DFT results

MgAuZn2Se4 (I-42m), (001) in-plane biaxial strain of -1.2% / DFT-HSE06 / V/N 24.2 A^3/atom
SrBi2O6 (P-31m) / DFT-r2SCAN / V/N 16.0 A^3/atom; vs experiment: volume = 15.77 Å³/atom (diffraction)
W2RuPt (Cmmm) / DFT-r2SCAN / V/N 15.0 A^3/atom
SrPd3PtAg (R3m) / DFT-PBEsol / E_f -0.34 eV per atom
Cs2SnSe3 (Cmcm) / DD-r2SCANH / calculated energy gap 2.19 eV
CsBeAs (P4/nmm) / DFT-HSE06 / calculated min. direct gap 1.264 eV / directionally averaged hole effective mass (harmonic mean) 0.279 m_0
rock-salt ScAs (Fm-3m) / DFT-PBEsol / bulk modulus 92 GPa
epsilon-Ag3Sn, under uniaxial strain of +1.5% in the [010] direction / rev-vdW-DF2 / density of electronic states g(E) within roughly 0.2 eV on either side of the Fermi level 0.263 states/eV per atom